DFT results

Formula, Symmetry, Case, experimental value, Functional, Remark, Result
hcp Cd, P63/mmc, -1.5% biaxial strain in the (0001) plane, unstrained Cd (P63/mmc): volume = 21.59 Å³/atom (diffraction), GGA-PBEsol, "doubtful: the k-mesh, or the interpolation on it, may be too coarse", average volume per atom 20 Å³ per atom
Mo2 Ta1 W2, #12, +0.8% (001) biaxial strain, -, PET-OMat-S (machine-learned potential), -, average volume per atom 16 Å³ per atom
S1 Se3 Sn2, #164, "P-3m1 ordered phase, 12% dissimilar pairs", -, r²SCAN, -, computed energy gap 1.0 eV
Hf1 O6 Ru1 Sn2, #123, -, -, GGA-PBEsol, -, enthalpy of formation -1.7 eV/atom
In3 Ru1, #136, [001] axis strained uniaxially by -3%, "unstrained In3 Ru1 (P42/mnm): a = 6.995, c = 7.236 Å (powder X-ray diffraction)", r²SCAN, -, cell length a 7.097 angstrom; c 7.087 angstrom; mass density 8.290 g/cc; average nearest-neighbor distance 2.671 angstrom; shortest bond length from In to its first coordination sphere 2.668 angstrom; maximum distance from In to its first-shell neighbors 2.768 angstrom
antiferrodistortive strontium titanate, -, -1% (001) biaxial strain, "unstrained SrTiO3 (I4/mcm): band gap = 3.2 eV (single crystal, 4.2 K, spectroscopic ellipsometry)", PBE0, -, computed min. direct gap 4.150 eV
ZrNbSi2, Pmc21, -, -, MACE-MPA-0 (machine-learned potential), -, wavenumber of the lowest-lying optical phonon at the Brillouin zone centre (negative if imaginary) 110.6 cm⁻¹
Hf1 Si2 Ti1, #166, -, -, r²SCAN, -, mass density 6.615 g/cc; average nearest-neighbor distance 2.583 angstrom; cell length a 3.739 angstrom; c 17.57 angstrom; avg. NN distance at the Ti site (6 neighbors) 2.557 angstrom
Ge1 N8 Si2 Sn1 Zn4, #1, [100] axis strained uniaxially by -1%, -, GGA-PBE, -, computed min. direct gap 1.845 eV
M'-type yttrium tantalate, -, -3% (100) biaxial strain, -, GGA-PBEsol, -, maximum distance from O to its first-shell neighbors 1.966 angstrom; lattice strain perpendicular to the (100) planes 2.012 %
In2 N1 Sb1, #8, [100] axis strained uniaxially by -3.6%, -, LDA, "doubtful: the average over energy may be far from the value at the Fermi level itself, and can even change the other way", density of states within about 0.2 eV of the Fermi energy 0.186 states/eV per atom
O6 Sn1 W1 Yb1, #99, -, -, GGA-PBEsol, -, cell length a 3.862 angstrom; c 8.019 angstrom; mass density 7.935 g/cc; average nearest-neighbor distance 1.979 angstrom
TiSi2O6, C222, -, -, HSEsol, -, computed min. direct gap 6.102 eV
Al2 La1 Lu1 O6, #164, at 9 gigapascals, -, r²SCAN, -, directional harmonic mean hole mass ⟨1/m_h*⟩⁻¹ 2.117 m_0
Al4 Ga3 N8 Sc1, #8, -, -, MACE-MPA-0 (machine-learned potential), without LO-TO splitting, highest phonon wavenumber at q = 0 (without LO–TO splitting) 761 cm⁻¹
Cu2 S1 Se1, #187, at 12 gigapascals, -, GGA-PBE, -, average volume per atom 17 Å³ per atom